Simulation summary

DFT (LDA) gives triclinic Cu2InAlSeS3 (space group P1) (remark: doubtful: it includes the strain energy of another functional's geometry) a Cu2InAlS4–Cu2InAlSe4 mixing energy (I-4 endmembers as reference) of 3.582 meV atom⁻¹.
DFT-r2SCAN predicts that tetragonal Cs4TlCl5 (space group I4) ([100] axis strained by +2.4%, remaining dimensions unchanged) has a lowest optical phonon frequency at Γ (imaginary shown as negative) of 29.52 cm^-1, a mean clamped-ion dielectric constant of 2.521 and a mean long-wavelength refractive index of 1.588.
DFT-PBEsol predicts that trigonal CdHgS2 (space group P3m1) ((0001) biaxial strain, ε = +1.2%) has an atomic volume of 25.5 Å^3/atom.
DFT-r2SCAN gives orthorhombic MgTi2O5 (space group Cmcm) an atomic volume of 13.1 Å^3/atom. Experimentally, it has a volume of 11.37 Å³/atom (diffraction).
TASK gives orthorhombic MgTe2 (space group Pnnm) a calculated E_g of 1.47 eV.
DFT-r2SCAN gives orthorhombic Zn3SSe2 (space group Immm) a DOS within ~0.2 eV of E_F of 0.166 states/eV per atom.
DFT-PBEsol predicts that rhombohedral CaZnSe2 (space group R-3m) has a harmonic average of the effective mass of holes over crystal directions of 0.323 mₑ, a modulus of rigidity (Hill average) of 22.81 GPa, an E_VRH of 61.22 GPa, an elastic tensor component C11 of 97.45 GPa and an elastic tensor component C12 of 53.69 GPa.
DFT-PBEsol predicts that tetragonal Zr6CB5 (space group P4/mmm) has an elastic tensor component C33 of 399.8 GPa, an elastic tensor component C44 of 62.18 GPa, an isotropic Poisson ratio (VRH) of 0.275, a longitudinal acoustic velocity (polycrystalline average) of 7.088 km/s, a S-wave velocity of the polycrystalline material of 3.949 km/s and a θ_D from the mean sound velocity of 542.4 K.
DFT-PBEsol predicts that orthorhombic MgAl2O4 (space group Imma) has a structural energy difference relative to the Fd-3m form of 49.83 meV atom⁻¹.
DFT-PBEsol gives tetragonal PdAuSn (space group I4mm) a lowest optical phonon frequency at Γ (imaginary shown as negative) of 94.67 cm^-1, a phonon-limited basal-plane resistivity at room temperature of 13.53 μΩ·cm, a ρ_ph(300 K) along c of 14.49 μΩ·cm, a λ_e-ph of 0.563 and an electron mean free path at room temperature of 8.037 nm.
PET-MAD-S 1.6 (machine-learned potential) predicts that B2 BaTe (6 GPa) has a mean phonon thermal conductivity κ_ph at a temperature of 300 K of 5.935 W/mK and an isotropic average of the lattice thermal conductivity tensor at room temperature in the absence of isotopic disorder of 6.084 W/mK.
DFT-r2SCAN predicts that rhombohedral MgSe (space group R3m) has an atomic volume of 26.3 Å^3/atom.